* Ag2 As1 Ba2 Sb1 (space group P-6m2): r²SCAN+rVV10 energy above hull 14 meV/atom, cohesive energy 3.70 eV/atom, density 6.50 g/cm³, formation energy with spin-orbit coupling -0.923 eV/atom
* As2 Ni4 Ti1 (space group P4₂/mnm): DFT (r2SCAN) mean Bader basin volume (Ti) 11.0 Å³, mean Bader basin volume (Ni) 11.2 Å³, mean Bader basin volume (As) 16.5 Å³
* Sr2IrZn (space group Amm2): DFT (r2SCAN) resistivity times mean free path along worst axis 43.5 ×10⁻¹⁶ Ω m²
* Ho5 Ni1 Sb2 (space group Pnma): r²SCAN+rVV10 net spin moment without 4f moments (with spin-orbit coupling) 0.82 μB per formula unit
* Ag1 Br6 K5 (space group C2/m): r²SCAN+rVV10 electron mass (at 15° from [101]) 0.40 m_e, electron mass (at 15° from [10−1]) 0.42 m_e, electron mass (along b) 0.43 m_e
* Bi2 Cu1 O7 S1 (space group C2/c): r²SCAN+U mean Bader basin volume (Bi) 19.4 Å³, mean Bader basin volume (Cu) 9.6 Å³, mean Bader basin volume (S) 3.5 Å³, mean Bader basin volume (O) 14.1 Å³
* In5 Ir2 Sr1 (space group Immm): DFT (r2SCAN) (remark: metallic, and in good metals electrons carry most of the heat) bulk over shear modulus 2.55, longitudinal sound speed 3.41 km/s, transverse sound speed 1.73 km/s, mean sound speed 1.94 km/s, Debye temperature 202 K, minimum lattice thermal conductivity 0.47 W/(m K)
* Ag2 Mg5 Sr1 (space group Immm): DFT (r2SCAN) absorption of a small sphere in water (400 to 700 nm) 19 μm²/μm³, absorption of a small sphere in water (700 to 1350 nm) 2.9 μm²/μm³
* Mg1 Mn1 Pd14 (space group P4/mmm): DFT (r2SCAN) states at the Fermi level 1.01 per eV per atom
* V2O2(AsO4) (space group P212121): r²SCAN+U electrons per atom (filled shells, O 2p) 4.9, band centre from the valence band top (filled shells, O 2p) -4.49 eV
* H1 La2 Li1 O3 (space group Immm): DFT (r2SCAN) elastic constant (C44) 94.8 GPa, elastic constant (C55) 68.2 GPa, elastic constant (C66) 64.4 GPa
* LaRuSi3 (space group I4mm): DFT (r2SCAN) (remark: metallic, and in good metals electrons carry most of the heat) electronic thermal conductivity by Wiedemann Franz at 300 K 27 W/(m K), bulk over shear modulus 1.83, longitudinal sound speed 5.91 km/s, transverse sound speed 3.32 km/s, mean sound speed 3.70 km/s, Debye temperature 419 K, minimum lattice thermal conductivity 1.0 W/(m K); vs lab value: Debye temperature = 439 K (polycrystal, calorimetric, low-temperature specific heat)